We ran r2SCAN+U on Lu7GaW8O32 in C2 and found that its volume per atom is 11.7 Å³ per atom.

We ran HSE06 on KV3O8 in P21/m and found that its computed minimum direct band gap is 3.62 eV. Experiment gives it a smallest direct gap of 2.23 eV (powder, diffuse reflectance).

When the (111) surface of TiNiIr2 in P4/mmm (no spin) is calculated with r2SCAN, the electron work function is 5.05 eV.

When LiScCr2O8 in C2/m is calculated with r2SCAN+U, the K_0 is 44 GPa.